Computed values

- CsRbPdCl4 (space group Pmmm): LC-ωPBE calculated E_g^dir 8.931 eV, shear modulus (VRH average) 6.41 GPa, E_Hill 16.02 GPa, ν_VRH 0.250, polycrystalline longitudinal sound velocity 2.495 km s⁻¹, polycrystalline transverse sound velocity 1.441 km s⁻¹
- GaS (space group R-3m), -0.5% uniaxial strain along [0001]: GW (G0W0@HSE06) calculated E_g^dir 3.156 eV; vs expt.: GaS (3-layer polytype, R-3m): band gap = 2.55 eV (film, room-temperature photoluminescence)
- orthorhombic Mg4O5Zn (space group Immm), at 6 GPa: TM calculated E_g^dir 3.891 eV
- monoclinic Cu2SSc2SeTe2 (space group C2), in the Cu2Ga2SeSTe2 lattice: r2SCAN+D3(BJ)-ATM calculated E_g^dir 1.225 eV
- triclinic CuO6Sc3 (space group P-1), in the Gd3CuO6 lattice: M06-2X calculated E_g^dir 5.335 eV
- tetragonal GeS4Tl2Zn (space group I-42m): HSE calculated E_g^dir 1.406 eV, directional harmonic mean hole mass ⟨1/m_h*⟩⁻¹ 0.718 m0
- monoclinic Cd2CuInSe4 (space group Cm), (010)-plane biaxial strain: +1%: HSE calculated E_g^dir 0.640 eV; vs expt.: unstrained Cd2CuInSe4 (alloy, F-43m): band gap = 1.05 eV
- cubic LiNbOsPb (space group F-43m): MS2 calculated E_g^dir 1.384 eV